HSE run on PbMoF6 [I4/m] finished: max. atomic spin moment ms = 1.283 μ_B
HSE run on LaFeO3 [Imma, #74], +1.6% biaxial strain in the (001) plane, other dimensions held finished: max. atomic spin moment ms = 4.200 μ_B, E_strained − E_unstrained = 7.249 meV atom⁻¹, average in-plane stress (σxx + σyy)/2 (tensile > 0) = 5.705 GPa [observed: unstrained LaFeO3 (Pnma): ordered moment = 3.77 μB (powder, for Fe, time-of-flight neutron diffraction)]
GGA-PBEsol run on LaNiO6Br [P312, #149], on the lattice of LaNiO6I finished: max. atomic spin moment ms = 1.461 μ_B
r²SCAN run on RbErS2 [R-3m, #166], at 6 GPa finished: max. atomic spin moment ms = 2.811 μ_B